Simulation summary

GGA-PBE gives Pb2SnTiO6 [P4mm] a minimum optical phonon frequency ω_min at the Γ point (imaginary modes negative) of 30.35 cm⁻¹, a direction-averaged optical dielectric constant of 5.921, a zero-frequency electronic refractive index (directional average) of 2.433 and a birefringence (n_e − n_o) of -0.103. GLLB-SC gives baddeleyite-type titania (under 7.5 GPa) a calculated band gap of 4.13 eV. Measurements on TiO2 (anatase, I41/amd) at ambient pressure find a band gap of 3.2 eV (bulk value). vdW-DF-C09 gives yavapaiite-type BaSnP2O8 (uniaxial strain ε = -1.5% along [010]) a V/N of 13.6 Å3/atom. As measured, unstrained BaSnP2O8 (C2/m) has a volume of 14.13 Å³/atom (293 K, diffraction). GGA-PBE gives Pt2Ir2SiGe3 [Pm] (on the lattice of Pt2Ni2SiGe3) an average nearest-neighbor distance ⟨d_NN⟩ of 2.439 angstrom and an average nearest-neighbor distance at the 10-coordinate Ir site of 2.671 angstrom. GGA-PBEsol gives CoFeNi6 [Fm-3m] a V/N of 10.5 Å3/atom. DFT-LDA predicts that Sc2V2GeSi [P4mm] (uniaxial strain ε = -2% along [100]) has a magnetization M of 0.00 μB per atom. GGA-PBEsol gives ScBiO3 [R32] an E_f of -2.38 eV atom⁻¹. optB88-vdW gives InAlAsSb [P3m1] a calculated band gap of 0.00 eV. PBEsol+U gives La2FeAlO6 [Fm-3m] a V/N of 11.3 Å3/atom. GGA-PBEsol gives BaBiO2Br [I4mm] (-2% uniaxial strain along [110]) a V/N of 22.0 Å3/atom. GGA-PBE predicts that a sheet of MoSeTe has an E_vac − E_F of 4.70 eV. DFT-LDA predicts that TaW4Mo3 [Cmmm] (uniaxial strain ε = +2% along [010]) has a density of states within about 0.2 eV of the Fermi energy of 0.480 states/eV per atom. PET-OMAD-S (machine-learned potential) predicts that hexagonal tungsten(VI) oxide [P6/mmm] (uniaxial strain ε = -0.8% along [0001]) has a V/N of 14.9 Å3/atom. When unstrained WO3 (P6/mmm) is measured, the volume is 14.99 Å³/atom (diffraction). rev-vdW-DF2 gives ZrTi2MoSi8 [C222] (uniaxial strain ε = -3.6% along [001]) a density of states within about 0.4 eV of the Fermi energy of 0.363 states/eV per atom. Stillinger-Weber (force field) gives Cd5S3Se2 [R3m] (+2% (0001) biaxial strain, out-of-plane dimension fixed) a minimum optical phonon frequency ω_min at the Γ point (imaginary modes negative) of 45.47 cm⁻¹. GGA-PBE predicts that BaCaMn2O6 [P-6m2] has a calculated band gap of 0.23 eV. MACE-MPA-0 (machine-learned potential) gives ScAu2 [I4/mmm] a V/N of 18.8 Å3/atom. r²SCAN gives Hf2Ti2VN5 [C2/m] (+2% (001) biaxial strain, out-of-plane dimension fixed) a density of states within about 0.2 eV of the Fermi energy of 0.354 states/eV per atom, a strain-induced change in total energy of 16.48 meV/atom and a mean in-plane stress σ_∥ (positive = tensile) of 12.53 GPa. PBE+D3(BJ) predicts that LiAuI4 [P21/c] (+1.5% (001) biaxial strain) has a strain-induced change in total energy of 1.347 meV/atom and a mean in-plane stress σ_∥ (positive = tensile) of 0.461 GPa. HSE06@PBE predicts that CdI2-type tin(IV) selenide (+2% (0001) biaxial strain, out-of-plane dimension fixed) has a calculated minimum direct band gap of 1.105 eV. Experimentally, unstrained SnSe2 (CdI2 type (C6), P-3m1) has a smallest direct gap of 1.62 eV (direct transition, optical absorption). GGA-PBE predicts that HfSiN2 [P4/mmm] has a V/N of 11.2 Å3/atom. PET-MAD-S 1.6 (machine-learned potential) predicts that RuSi [P213] (on the lattice of CoSi) has a modulus of rigidity (Hill average) of 189.2 GPa, a VRH Young's modulus of 500.2 GPa, a C11 of 713.6 GPa, a C12 of 344.9 GPa, a C44 of 192.5 GPa and an isotropic Poisson ratio (VRH) of 0.322. PBE+U gives TlCrS2O8 [P321] a largest local magnetic moment (spin contribution) of 2.870 Bohr magnetons. GGA-PBEsol predicts that PdNiAuZn [F-43m] has an average v_F of 4.963 10⁵ m/s.